First-principles data

Calculations on GaHfF5 [C2/c] with hybrid DFT (HSE06) yield a calculated band gap of 5.22 eV.
Calculations on ordered Mg0.125Zn0.875O [No. 156] with hybrid DFT (HSE06) yield a calculated band gap of 2.82 eV.
Calculations on MoBiO4 [No. 30] with r²SCAN+U yield a calculated band gap of 0.94 eV.
Calculations on IrEu2LiO6 [No. 14] with DFT (r2SCAN) yield a calculated band gap of 0.00 eV.
With hybrid DFT (HSE06), we obtain for Cu2SrF8 [No. 97] a calculated band gap of 3.97 eV.
With hybrid DFT (HSE06), we obtain for ReK4CsO6 [No. 12] a calculated band gap of 3.68 eV.
Calculations on Zr2RaF10 [No. 15] with DFT (r2SCAN) yield a calculated band gap of 6.78 eV.
Calculations on BiRbSeS [No. 160] with hybrid DFT (HSE06) yield a calculated band gap of 1.90 eV.
Calculations on Pd2Ti3Si3 [No. 63] with DFT (r2SCAN) yield a calculated band gap of 0.00 eV.
With hybrid DFT (HSE06), we obtain for SrCo3C4O12 [No. 146] a calculated band gap of 4.67 eV.
Calculations on Ti2Te3 [No. 163] with hybrid DFT (HSE06) yield a calculated band gap of 0.00 eV.
Calculations on Nb3O7F [Pnma] with hybrid DFT (HSE06) yield a calculated band gap of 3.82 eV. Experiment gives Nb3O7F (Cmmm) a band gap of 3.39 eV (powder, UV-Vis diffuse reflectance).
Calculations on Ta6Cs8O19 [No. 87] with hybrid DFT (HSE06) yield a calculated band gap of 5.03 eV.
Calculations on PdSiF6 [No. 148] with hybrid DFT (HSE06) yield a calculated band gap of 4.36 eV.
Calculations on CaAg3O(PO4)3 [P21/m] with hybrid DFT (HSE06) yield a calculated band gap of 0.55 eV.
Calculations on Pd2YO4 [No. 88] with hybrid DFT (HSE06) yield a calculated band gap of 0.00 eV.
With r²SCAN+rVV10, we obtain for ordered SrSe0.25S0.75 [No. 123] a calculated band gap of 2.72 eV.
With hybrid DFT (HSE06), we obtain for SrLiCsBr4 [No. 11] a calculated band gap of 5.43 eV.
With hybrid DFT (HSE06), we obtain for C12H14N10O [No. 2] a calculated band gap of 4.15 eV.
Calculations on MnZn2I6 [No. 12] with hybrid DFT (HSE06) yield a calculated band gap of 2.91 eV.
With hybrid DFT (HSE06), we obtain for TmNaFr2Cl6 [No. 225] (remark: 4f levels left out) a calculated band gap of 6.74 eV.
With hybrid DFT (HSE06), we obtain for BiKP4O12 [No. 14] a calculated band gap of 6.54 eV.
With hybrid DFT (HSE06), we obtain for W3Sr2O10 [No. 12] a calculated band gap of 0.75 eV.
With hybrid DFT (HSE06), we obtain for SnSrSe2 [No. 31] a calculated band gap of 0.97 eV.